Calculated properties

Task: estimate the DFT (PBEsol) result for VTiO₄ (Cmmm) (uniaxial strain ε = -0.5% along [001]).
Answer: mean atomic volume 10.0 Å³/atom

Q: What does DFT (r2SCAN) give for CdO (P42/mnm)?
A: The theoretical density is 6.197 g/cc, the ⟨dNN⟩ is 2.173 Å, the unit-cell edge length a is 6.118 Å, the lattice parameter c is 3.678 Å and the mean Cd-site bond distance (CN = 4) is 2.207 Å.
Experiment gives CdO (Fm-3m) a density of 8.15 g/cm³ (293 K, crystalline).

Q: What does DFT (r2SCAN) give for NbTa₅N₆ (Cm) ((010) plane strained biaxially by -0.5%)?
A: The d_max from Ta to its first coordination shell is 2.166 Å and the out-of-plane strain ε⊥ for the (010) orientation is 0.246 %.

Task: estimate the PBE+D2 result for YAlN2 (P4/mmm).
Answer: mean atomic volume 12.2 Å³/atom

Q: What does DFT (PBEsol) give for spinel magnesium thioaluminate?
A: The lowest zone-centre optic mode frequency (negative when imaginary) is 128.7 cm-1.

Q: What does DFT (PBEsol) give for Hg4SSe2Te (P3m1)?
A: The theoretical density is 7.891 g/cc, the ⟨dNN⟩ is 2.650 Å, the unit-cell edge length a is 4.362 Å, the lattice parameter c is 28.60 Å and the mean Hg-site bond distance (CN = 4) is 2.678 Å.

Q: What does DFT (PBEsol) give for CuTi (P6̄m2)?
A: The unit-cell edge length a is 2.655 Å, the lattice parameter c is 4.527 Å, the theoretical density is 6.695 g/cc and the ⟨dNN⟩ is 2.655 Å.
As measured, CuTi (amorphous) has a density of 6.25 g/cm³.

Task: estimate the DFT (LDA) result for monoclinic copper germanium sulfide.
Answer: ΔEf -0.45 eV per atom
In experiments on Cu2GeS3 (Cc), the formation enthalpy is -214 kJ/mol (by electromotive force measurements).

Q: What does DFT (PBE) give for gallium nitride (biaxially strained by +1.5% in the (0001) plane, cell otherwise fixed)?
A: The calculated Eg is 1.48 eV.
Experimentally, unstrained GaN (P63mc) has a band gap of 3.34 eV.

Task: estimate the GFN1-xTB (tight binding) result for 2H-tungsten diselenide (under uniaxial strain of -3.6% in the [0001] direction, other dimensions fixed).
Answer: calculated smallest direct gap 1.893 eV
Experiment gives unstrained WSe2 (2H, P63/mmc) a smallest direct gap of 1.71 eV (77 K, A exciton transition energy, exciton binding not added).

Task: estimate the DFT (PBEsol) result for FeMnSr₂O₆ (P4/mmm).
Answer: mean atomic volume 10.9 Å³/atom

Q: What does PET-OMAD-S (machine-learned potential) give for NbSi₃C₂Ge₂ (Cm)?
A: The lowest zone-centre optic mode frequency (negative when imaginary) is 63.75 cm-1.

Task: estimate the DFT (PBE) result for InAlPBi (P3m1) (keeping the InAlPSb lattice).
Answer: ⟨dNN⟩ 2.573 Å and mean Bi-site bond distance (CN = 4) 2.787 Å

Q: What does DFT (PBEsol) give for 18H-silicon carbide ((112̄0) plane strained biaxially by -1%)?
A: The energy relative to the unstrained structure is 3.626 meV atom⁻¹ and the average in-plane stress (σxx + σyy)/2 (tensile > 0) is -5.606 GPa.

Task: estimate the SevenNet-0+D3(BJ) (machine-learned potential) result for In4S3Se3 (P2/m) (-3% biaxial strain in the (001) plane).
Answer: mean atomic volume 23.2 Å³/atom

Q: What does DFT (PBE) give for InNi₆As (P4/mmm) ((001) plane strained biaxially by -1%)?
A: The energy relative to the unstrained structure is 1.772 meV atom⁻¹ and the average in-plane stress (σxx + σyy)/2 (tensile > 0) is -2.248 GPa.

Task: estimate the DFT (PBEsol) result for Th2Sn3Bi3 (R-3m) (+3% uniaxial strain along [0001]).
Answer: mean atomic volume 27.9 Å³/atom

Q: What does DFT (PBE) give for Ag₃Pt (Pm3̄m) (remark: without LO-TO splitting)?
A: The highest phonon wavenumber at q = 0 (without LO–TO splitting) is 170 cm-1.

Task: estimate the HSE03 result for Al₃YO₆ (R3̄).
Answer: calculated Eg 6.48 eV

Task: estimate the DFT (PBEsol) result for Sr2ZrCrO6 (P4/mmm).
Answer: net magnetization 0.20 μB/atom

Task: estimate the DFT (PBE) result for tantalum pentoxide (Pmm2) (biaxially strained by +3% in the (100) plane, cell otherwise fixed).
Answer: me* 0.60 m₀

Task: estimate the DFT (PBEsol) result for SnAgAu₂ (Amm2) (uniaxial strain ε = +1.5% along [001]).
Answer: unit-cell edge length a 4.730 Å, unit-cell parameter b 5.891 Å, lattice parameter c 10.58 Å, theoretical density 13.98 g/cc, ⟨dNN⟩ 2.899 Å and shortest Au–neighbor distance in the first coordination shell 2.885 Å

Task: estimate the DFT (PBEsol) result for LiAlO2 (P41212) (-0.5% biaxial strain in the (001) plane).
Answer: out-of-plane strain ε⊥ for the (001) orientation 0.424 %

Q: What does MACE-MPA-0 (machine-learned potential) give for MoTaHfC₃ (P3̄m1) (P3̄m1-type order, 33% pairs of dissimilar atoms)?
A: The ΔEf is -0.54 eV per atom.